According to DFT (PBE), a two-dimensional crystal of BiSbGa2Te6 (in-plane ε_xx = ε_yy = +6%) (remark: doubtful) has a hole effective mass (harmonic mean over directions) of 0.527 m_0. At the DFT (PBEsol) level, Y3Sn6N11 (space group P4bm) shows a hole effective mass (harmonic mean over directions) of 1.357 m_0. According to DFT (PBEsol), CuTiN2 (space group P6_3/mmc) has an average volume per atom of 9.4 Å^3/atom. According to DFT (r2SCAN), CsVI3 (space group P6_3/mmc) (ferromagnetically ordered) has a lattice parameter a of 8.216 angstrom, a lattice parameter c of 6.943 angstrom, a volumetric mass density of 4.619 g/cm3 and an average distance from each atom to its closest neighbor of 3.116 angstrom. In experiments on CsVI3 (BaNiO3 type, P63/mmc), a = 8.124, c = 6.774 Å (293 K, neutron powder diffraction). According to DFT (PBEsol), TiZrO4 (space group Cmmm) (at the lattice parameters of HfZrO4) (remark: without LO-TO splitting) has a highest optical phonon frequency at Γ of 695 1/cm. Experiment gives unstrained TiZrO4 (zirconium titanate, Zr/Ti disordered, Pbcn) a highest zone-centre phonon of 790 cm⁻¹ (powder, Raman spectroscopy). At the DFT-LDA level, In2BSb3 (space group I-4m2) shows a volumetric mass density of 6.152 g/cm3, an average distance from each atom to its closest neighbor of 2.557 angstrom, a lattice parameter a of 4.183 angstrom, a lattice parameter c of 18.69 angstrom and a mean distance between the boron site and the 4 closest atoms of 2.394 angstrom. At the PET-OMat-S (machine-learned potential) level, Al4P2AsSb (space group Pmm2) (-3% biaxial strain in the (010) plane) (remark: without LO-TO splitting) shows a highest optical phonon frequency at Γ of 419 1/cm. According to PBE+U, KNaCrO3 (space group C2/c) has a maximum local spin moment of 2.110 μB. At the WC level, Fe2SbBr (space group R-3m) shows a calculated band gap of 0.00 eV. According to DFT-LDA, Sn3S2Se (space group P2/m) has an average volume per atom of 24.0 Å^3/atom. At the HSEsol level, PbGe4Se3Te2 (space group R3m) ((0001)-plane biaxial strain: +2.4%) shows a calculated minimum direct energy gap of 0.962 eV. According to rev-vdW-DF2, Hf4Ga3Al (space group Pmmm) has a density of states N(E) averaged over approximately E_F ± 0.2 eV of 0.701 states/eV per atom. According to DFT (r2SCAN), Cd2Hg3ZnTe6 (space group P3m1) (P3m1 order with 40% unlike pairs) has a lattice parameter a of 4.594 angstrom, a lattice parameter c of 22.52 angstrom, a volumetric mass density of 6.686 g/cm3 and an average distance from each atom to its closest neighbor of 2.794 angstrom. At the DFT (r2SCAN) level, W7Mo (space group P-4m2) (+1.6% uniaxial strain along [001], other dimensions held) shows a density of states N(E) averaged over approximately E_F ± 0.2 eV of 0.299 states/eV per atom. At the DFT (PBEsol) level, CuZn2AlS4 (space group I-42m) shows an average volume per atom of 18.7 Å^3/atom. At the HSE06@PBE level, BAl3PSbAs2 (space group Amm2) shows a calculated minimum direct energy gap of 1.583 eV. According to EAM (force field), CuAl3 (space group P4/mmm) has a bulk modulus B of 95 GPa. At the WC level, a two-dimensional crystal of PbBi2Se4 (ε_yy = +3%, other strain components zero, y in-plane and ⊥ shortest lattice vector) shows an EA of 5.31 eV. According to PBE+U, Na3CrO3 (space group P2_13) has a lattice parameter a of 7.867 angstrom. According to DFT (PBEsol), BaCuO2 (barium cuprate) (space group Pmma) has a calculated band gap of 0.00 eV. According to rev-vdW-DF2, diamond-cubic Ge (space group Fd-3m) has a H_V (empirical estimate) of 6.326 GPa, a longitudinal sound speed in the polycrystalline material of 4.751 km/s, a speed of sound (shear waves, polycrystal) of 2.897 km/s and a Debye temperature derived from elastic moduli of 329.5 K. When it is measured, the Vickers hardness is 7.5 GPa (single crystal, 300 K), the longitudinal speed of sound is 5.41 km/s, the transverse speed of sound is 3.207 km/s (cubic, 0 K) and the Debye temperature is 375 K (0 K, from elastic constants). At the DFT (PBEsol) level, ThCo2Ge2 (space group P4/nmm) (AFM, alternating (110) planes) shows a density of states N(E) averaged over approximately E_F ± 0.2 eV of 0.895 states/eV per atom, a spin polarization near the Fermi level of 8.07 % and an energy difference ΔE relative to the calculation started from ferromagnetic (FM) order of 0.00 meV per Co atom. At the DFT (PBEsol) level, K2PdBr4 (potassium tetrabromopalladate) (space group P4/mmm) shows a minimum optical phonon frequency ω_min at the Γ point (imaginary modes negative) of 47.66 1/cm. According to DFT (PBEsol), Hf2ZrTiO8 (space group Pm) ((001)-plane biaxial strain: +3%) has a strain energy of 10.08 meV/atom and an average in-plane stress (tensile positive) of 4.770 GPa.